Simulation summary

At the DFT (LDA) level, rhombohedral CdCN2 in R-3m, No. 166 (biaxial ε∥ = +1.6%, (11-20) plane) shows a calculated energy gap of 2.04 eV.
At the PET-OMat-S (machine-learned potential) level, monoclinic SbNO in Cc, No. 9 (biaxial ε∥ = +1%, (001) plane) shows a lowest ω_opt(Γ) (< 0 if imaginary) of 138.4 cm⁻¹.
At the DFT-HSE06 level, rhombohedral Cd6ZnSe3Te4 in R3m, No. 160 shows an E_form of -0.66 eV per atom.
At the WC level, cubic Al3Ge in Fm-3m, No. 225 (remark: doubtful: the k-mesh, or the interpolation on it, may be too coarse) shows an electronic DOS in a window of about ±0.2 eV centered on the Fermi energy of 0.375 states/eV per atom and a mean magnitude of the group velocity on the Fermi surface of 12.62 10⁵ m/s.
At the DFT-HSE06 level, TaV2MoO6 in R3 (at 5 GPa) (remark: doubtful) shows a calculated energy gap of 1.69 eV.
According to DFT-PBEsol, monoclinic SrCa2In2As4 in C2/m, No. 12 has a polycrystalline transverse sound velocity of 2.215 km s⁻¹ and a θD from the mean sound velocity of 240.2 K.
At the HSE06+BSE level, CdHOF in Pmn21 shows an exciton binding energy (lowest direct state) of 0.640 eV, an EX (lowest bright state) of 3.144 eV and a 589 nm refractive index with excitonic contributions included of 1.769.
At the DFT-PBEsol level, tetragonal LaCr2SiGeC in P4mm, No. 99 shows a mean atomic volume of 14.4 Å^3/atom.
At the DFT-PBEsol level, tetragonal HfAu4 in I4/m, No. 87 (-0.5% [001] uniaxial strain) shows a lowest ω_opt(Γ) (< 0 if imaginary) of 78.27 cm⁻¹.
At the DFT-HSE06 level, monoclinic YCo3NiSn in P2/m, No. 10 shows a calculated energy gap of 0.00 eV.
At the r2SCAN+SOC level, rhombohedral BaHfBi2 in R-3m, No. 166 (biaxial ε∥ = +1%, (0001) plane) shows a mean atomic volume of 34.4 Å^3/atom.
According to DFT-r2SCAN, orthorhombic Ba2Lu2O5 in Ima2, No. 46 has a mean atomic volume of 17.8 Å^3/atom.
According to DFT-PBEsol, hexagonal MgCN2 in P63/mmc, No. 194 ([1-100]–[0001] shear strain: +6.75%) has an εs of 8.6.
According to DFT-PBEsol, tetragonal ZrV2CuN in P4/mmm, No. 123 has an elastic modulus C33 of 416.3 GPa, an elastic modulus C44 of 56.67 GPa, a Poisson's ratio (Voigt–Reuss–Hill average) of 0.319, a polycrystalline longitudinal sound velocity of 6.772 km s⁻¹, a polycrystalline transverse sound velocity of 3.489 km s⁻¹ and a θD from the mean sound velocity of 492.9 K.
According to DFT-PBEsol, monoclinic Ti2TaCu3 in P2/m, No. 10 (in the Ti2TaAl3 lattice) has an electronic DOS in a window of about ±0.2 eV centered on the Fermi energy of 1.169 states/eV per atom, a free-carrier plasma energy averaged over all directions of 5.228 eV and a ρ0λ averaged over transport directions of 7.333 10⁻¹⁶ Ω m².
According to PET-OMat-S+D3(BJ) (machine-learned potential), HfS2 in R-3m (at 1.5 GPa) (remark: without LO-TO splitting) has a highest-frequency Γ mode without LO–TO splitting of 338 cm⁻¹. When HfS2 (P-3m1) at ambient pressure is measured, the highest zone-centre phonon is 338 cm⁻¹ (Raman at room temperature).
At the BLYP level, trigonal BaLuO6I in P312, No. 149 (remark: doubtful) shows a hole conductivity effective mass (directional harmonic mean) of 5.834 mₑ.
According to DFT-PBEsol, GdGaO3 in R-3c has a calculated density of 8.234 g/cm3, an average nearest-neighbor distance of 2.023 Å, a cell parameter a of 5.453 Å, a lattice constant c of 12.92 Å and an avg. NN distance at the Ga site (6 neighbors) of 1.966 Å.
At the DFT-r2SCAN level, ceria (CeO2) shows a calculated energy gap of 2.20 eV. Measurements on it find a band gap of 3.2 eV (approximate value).
According to DFT-PBEsol, tetragonal Ti3MoNi2 in P4/mmm, No. 123 has a lowest ω_opt(Γ) (< 0 if imaginary) of 86.77 cm⁻¹.
At the PET-MAD-S 1.6 (machine-learned potential) level, PbSi3CGe3 in Pmm2 shows a modulus of rigidity (Hill average) of 47.96 GPa, a Young's modulus E in the Hill approximation of 120.4 GPa, a Poisson's ratio (Voigt–Reuss–Hill average) of 0.256, a polycrystalline longitudinal sound velocity of 5.244 km s⁻¹, a polycrystalline transverse sound velocity of 3.005 km s⁻¹ and a θD from the mean sound velocity of 363.9 K.
At the rev-vdW-DF2 level, orthorhombic AgSbSe in Pmn21, No. 31 shows an electronic DOS in a window of about ±0.2 eV centered on the Fermi energy of 0.347 states/eV per atom.
At the MACE-MPA-0+D3(BJ) (machine-learned potential) level, rhombohedral GeBiSe3 in R-3, No. 148 shows an E_form of -0.35 eV per atom.
According to DFT-HSE06, tetragonal GdAgO in P4/nmm, No. 129 has an electronic DOS in a window of about ±0.2 eV centered on the Fermi energy of 0.098 states/eV per atom, a DOS spin polarization near EF of 21.00 % and a maximum local spin moment of 6.864 μB.
At the DFT-HSE06 level, monoclinic PdGa2S4 in C2/m, No. 12 (remark: doubtful: it includes the strain energy of another functional's geometry) shows an E_form of -0.53 eV per atom.
According to DFT-r2SCAN, orthorhombic TaZr2MoP4 in Pmm2, No. 25 (in the TaNb2MoP4 lattice) has a calculated energy gap of 0.00 eV.
According to PET-OMat-S (machine-learned potential), hexagonal Ti6Ga2P in P-62m, No. 189 has an E_form of -0.66 eV per atom.
At the DFT-PBEsol level, Ti3Au2Pb in P4/mmm shows a net magnetization of 0.17 Bohr magnetons per atom.
According to MACE-MPA-0 (machine-learned potential), MoW2Mn6Pt3 in C2/m has a bulk modulus B of 179 GPa.
According to DFT-PBEsol, Ti3NiPd2Ge3 in Amm2 (+4.5% uniaxial strain along [100], other dimensions held) has an electronic DOS in a window of about ±0.2 eV centered on the Fermi energy of 0.652 states/eV per atom, a total energy per atom referenced to zero strain of 20.46 meV atom⁻¹ and a uniaxial stress (tension positive) of 9.514 GPa.
According to DFT-r2SCAN, Zn3Se2Te in Imm2 has a mean atomic volume of 24.6 Å^3/atom.
At the WC level, trigonal NiPt3Cu8 in P-3m1, No. 164 shows an electronic DOS in a window of about ±0.4 eV centered on the Fermi energy of 0.449 states/eV per atom.